Simulation summary

According to HSE06, HfTiO4 [I-4m2] (+3% uniaxial strain along [001], other dimensions held) has a computed direct band gap of 3.959 eV.

According to LDA, Ti<sub>2</sub>Si<sub>3</sub>C<sub>5</sub> [#156] (-1% uniaxial strain along [0001]) has a computed direct band gap of 1.178 eV.

According to LDA, alpha-germanium monosulfide (-2% uniaxial strain along [010]) has a computed direct band gap of 1.014 eV. As measured, unstrained GeS (Pnma) has a smallest direct gap of 1.6 eV (single crystal, room-temperature absorption).

According to PBEsol, Li<sub>2</sub>CaSiO<sub>4</sub> (lithium calcium silicate) [#121] (at 10 GPa) has a computed direct band gap of 6.363 eV.

According to WC, rocksalt lead selenide [#225] has a computed direct band gap of 0.155 eV. In the lab, it shows a smallest direct gap of 0.29 eV (rocksalt, 300 K, direct).

According to GLLB-SC, defect chalcopyrite zinc aluminum selenide has a computed direct band gap of 3.672 eV. Experiment gives it a band gap of 3.68 eV (single crystal, 10 K, direct, from A exciton series limit, E||c, excitonic reflection spectra).

According to vdW-DF, LaAlO<sub>3</sub> (lanthanum aluminate) [#160] (on the lattice of InAlO3) has a computed direct band gap of 1.928 eV. Experimentally, unstrained LaAlO3 (rhombohedral perovskite, R-3c) has a band gap of 5.5 eV (single crystal, 300 K, VUV optical absorption).

At the LDA level, MgZnSi<sub>2</sub>O<sub>6</sub> [#8] (+1.5% biaxial strain in the (100) plane) shows a computed direct band gap of 3.712 eV.

According to PBE, CdP<sub>2</sub> (cadmium diphosphide) [#14] has a computed direct band gap of 0.499 eV. When CdP2 (P43212) is measured, the band gap is 2.02 eV (single crystal, 293 K).

At the PBE level, YBiIn<sub>2</sub>O<sub>6</sub> [#164] (+4.5% biaxial strain in the (0001) plane) shows a computed direct band gap of 2.400 eV.

According to LDA, CuAu-ordered GaAlN<sub>2</sub> [#115] has a computed direct band gap of 2.892 eV.

According to PBE0@PBE, GaB2N2As [Cm] has a computed direct band gap of 2.418 eV.

According to PBE+D3(BJ), MgSiN<sub>2</sub> (magnesium silicon nitride) [#166] has a computed direct band gap of 5.118 eV. Experiment gives MgSiN2 (Pna21) a smallest direct gap of 6.35 eV (film, optical transmittance).

At the HSE06@PBE level, WMo3S8 [Pmm2] (+2% biaxial strain in the (010) plane, other dimensions held) shows a computed direct band gap of 1.955 eV.

According to PBEsol, NaLiCu<sub>2</sub>Se<sub>2</sub> [#71] (+1% biaxial strain in the (001) plane) has a computed direct band gap of 0.823 eV.

At the vdW-DF-cx level, InGaSSe [P3m1] shows a computed direct band gap of 0.685 eV.